| Crystal | Symmetry | Theory | Volume [Å³/atom] | experiment |
|---|---|---|---|---|
| Hf3ZrN4 | Cm | PBE | 11.9 | - |
| monoclinic Cs4Pb4Br11Cl | Pm | PBEsol | 36.4 | - |
| orthorhombic In3P2Sb | Imm2 | PET-MAD-S 1.6 (machine-learned potential) | 28.5 | - |
| rhombohedral In3GaS6 (indium gallium sulfide) | R3 | MACE-MPA-0 (machine-learned potential) | 21.6 | - |
| tetragonal KLaHf2O6 (potassium lanthanum hafnium oxide) | I-42m | SevenNet-0 (machine-learned potential) | 13.8 | - |
| orthorhombic HfTi3N4 (hafnium titanium nitride) | Cmmm | revPBE | 10.4 | - |
| monoclinic Ge2Sb2Te5 (GST225) | Cm | PBEsol | 29.9 | - |
| trigonal InGaAs2 (indium gallium arsenide) | P3m1 | PET-OMat-S (machine-learned potential) | 26.8 | - |
| tetragonal Ni2TlS2 (nickel thallium sulfide) | I4/mmm | SevenNet-l3i5 (machine-learned potential) | 19.0 | volume = 18.36 Å³/atom (diffraction) |
| Ti3Co2NiSi3 | Amm2 | SevenNet-0 (machine-learned potential) | 13.0 | - |
| fluorite CdF2 | Fm-3m | PBE | 13.7 | volume = 13.03 Å³/atom (diffraction) |
| monoclinic Y2TaNbO8 (yttrium tantalum niobium oxide) | P2 | MACE-MPA-0 (machine-learned potential) | 12.7 | - |
| rhombohedral RuCuAl4 intermetallic | R-3m | PBEsol | 16.3 | - |
| orthorhombic Al8AsPSb6 | Amm2 | r2SCAN | 27.4 | - |
| rock-salt CsF | Fm-3m | PBEsol | 26.4 | volume = 27.11 Å³/atom (diffraction) |
| rhombohedral MgS2 (magnesium sulfide) | R-3m | MACE-MPA-0+D3(BJ) (machine-learned potential) | 19.8 | - |
| trigonal Na2PdC2 (sodium palladium carbide) | P-3m1 | PBEsol | 18.0 | - |
| tetragonal LaScTe (lanthanum scandium telluride) | P4/nmm | r2SCAN | 28.1 | - |
| orthorhombic Ag2S (disilver sulfide) | Cmcm | PET-OMat-S+D3(BJ) (machine-learned potential) | 18.9 | Ag2S (P21/c): volume = 18.95 Å³/atom (diffraction) |
| tetragonal Bi2OS2 | P4/nmm | LDA | 21.3 | - |
| monoclinic Bi2Sc2S3Te3 | Cm | PBE+D3(BJ) | 26.9 | - |
| orthorhombic Tl2Ga2Te3Se | Fmm2 | SevenNet-l3i5 (machine-learned potential) | 31.4 | - |
| tetragonal HfSnS4 (hafnium tin sulfide) | I-4m2 | PET-OMat-S (machine-learned potential) | 26.1 | - |
| AlBP2 | P-4m2 | AM05 | 15.8 | - |
| tetragonal NbSiAs | P4/nmm | PBE | 16.3 | volume = 16.04 Å³/atom (diffraction) |
| tetragonal Ga3As2Sb | I-4m2 | PET-OMat-S+D3(BJ) (machine-learned potential) | 24.9 | - |
| monoclinic GeSi3 | P2/m | GFN1-xTB (tight binding) | 22.6 | - |
| trigonal SrZn2PSb | P3m1 | PET-OMAD-S (machine-learned potential) | 23.0 | - |
| HfZrO4 | P-4m2 | SevenNet-0 (machine-learned potential) | 11.5 | - |
| rhombohedral ScInN2 (scandium indium nitride) | R-3m | PET-OMat-S (machine-learned potential) | 12.3 | - |
| trigonal In2PSb | P3m1 | PET-OMat-S (machine-learned potential) | 31.4 | - |
| rock salt lithium chloride | Fm-3m | r2SCAN | 16.8 | volume = 17.00 Å³/atom (diffraction) |